Simulation summary

We ran r2SCAN+SOC on MgSc2Pd3 in P4/mmm (at 2.5 GPa) (remark: doubtful) and found that its density of states within about 0.2 eV of the Fermi level is 0.454 states/eV per atom.
When Cd₂Si₂Bi₃Sb in C2, #5 is calculated with SevenNet-l3i5 (machine-learned potential) (remark: without LO-TO splitting), the highest zone-center phonon frequency is 280 cm⁻¹.
When Zn₅S₂SeTe₂ in R3m, #160 is calculated with MACE-MPA-0+D3(BJ) (machine-learned potential), the bulk modulus is 57 GPa.
When Sn₃SbO₄F₃ in R3, #146 is calculated with DFT (PBEsol), the lowest optical phonon at the zone centre (negative if imaginary) is 50.76 cm⁻¹, the mean electronic relative permittivity is 4.539, the long-wavelength refractive index (mean over directions) is 2.131 and the birefringence (extraordinary less ordinary index) is 0.213.
When CaAg4P2 in Cmmm (at 5 GPa) is calculated with MACE-MPA-0 (machine-learned potential), the lowest optical phonon at the zone centre (negative if imaginary) is 75.42 cm⁻¹.
We ran DFT (PBEsol) on FeIr₂Rh in I4̄m2, #119 (under 2 GPa pressure) and found that its lowest optical phonon at the zone centre (negative if imaginary) is 140.4 cm⁻¹.
When ZnAu2Al in P4/mmm is calculated with r2SCAN+SOC, the volume is 15.7 Å³ per atom.
We ran PBEsol+D3(BJ) on CsLiCdSe₂ in I4̄m2, #119 (at the lattice parameters of CsLiCdS₂) and found that its calculated smallest direct gap is 2.091 eV.
When o-hafnium oxide in Pca2₁, #29 (-2% [010] uniaxial strain) is calculated with r2SCAN meta-GGA, the volume is 10.9 Å³ per atom. In experiments on unstrained HfO2 (P21/c), the volume is 11.53 Å³/atom (diffraction).
We ran r2SCAN meta-GGA on Ti₂ZrVGe₂ in P4̄m2, #115 (remark: without LO-TO splitting) and found that its highest zone-center phonon frequency is 329 cm⁻¹.
We ran r2SCAN meta-GGA on Be2Hg2STe3 in Pmm2 (-3% biaxial strain in the (001) plane) and found that its energy relative to the unstrained cell is 11.03 meV/atom and its mean in-plane stress, positive in tension is -2.332 GPa.
We ran r2SCAN meta-GGA on Y₂PtCu in Fm3̄m, #225 and found that its density is 8.656 g/cm³, its mean distance to the nearest neighbour is 3.007 Å, its lattice constant a is 6.945 Å and its mean distance from the Cu site to its 8 nearest neighbours is 3.007 Å.
We ran HSE06 hybrid DFT on HfPdGa₂ in P4/mmm, #123 and found that its volume is 16.6 Å³ per atom.
We ran HSE06 hybrid DFT on CaLaCdCu in F4̄3m, #216 and found that its calculated band gap is 0.00 eV.
We ran DFT-LDA on MnZn₄ in Im3̄m, #229 (remark: not the ground state) and found that its net magnetic moment is 0.00 μB per atom.
We ran r2SCAN meta-GGA on CoPd₃Si₈ in Cmmm, #65 and found that its volume is 14.9 Å³ per atom.
We ran DFT (PBEsol) on CdZn3Se4 in R3m (-1.2% biaxial strain in the (11-20) plane) and found that its lowest optical phonon at the zone centre (negative if imaginary) is 31.47 cm⁻¹.
When Au₂AgZn in P4/mmm, #123 (under 8 GPa pressure) is calculated with r2SCAN meta-GGA, the lowest optical phonon at the zone centre (negative if imaginary) is 69.41 cm⁻¹.
We ran HSE06 hybrid DFT on ScIn₂S₄Br in C2/m, #12 and found that its formation energy is -0.98 eV per atom.
When CoPt in Pmma, #51 is calculated with rev-vdW-DF2 (remark: not the ground state), the net magnetic moment is 0.00 μB per atom. Measurements on CoPt (P4/mmm) find a saturation moment per atom of 1.2 μB (magnetization).
When GaAl4N5 in Immm (+3% uniaxial strain along [010]) is calculated with DFT (PBEsol), the energy relative to the unstrained cell is 6.885 meV/atom and the uniaxial stress, positive in tension is 8.367 GPa.
When tin diselenide in R3̄m, #166 (under 1.5 GPa pressure) is calculated with r2SCAN+rVV10, the lowest optical phonon at the zone centre (negative if imaginary) is 111.7 cm⁻¹.
We ran r2SCAN meta-GGA on BaBi₂ZrO₆ in R3̄, #148 (under 1.5 GPa pressure) and found that its lattice constant a is 6.388 Å, its lattice constant c is 14.57 Å, its density is 7.181 g/cm³, its mean distance to the nearest neighbour is 2.197 Å, its shortest distance from O to its first shell of neighbours is 2.112 Å and its longest distance from O to its first shell of neighbours is 2.112 Å.
When ZnPInS₄ in Imma, #74 is calculated with r2SCAN meta-GGA, the volume is 20.2 Å³ per atom.